Calculated properties

FePd2Pt5 [I4/mmm], at 1.5 GPa | BEEF-vdW | V/N 15.4 Å³/atom
SnSe2 [R-3m], +1% uniaxial strain along [11-20] | rev-vdW-DF2 | V/N 27.0 Å³/atom [measured: unstrained SnSe2 (P-3m1): volume 25.73 Å³/atom (diffraction)]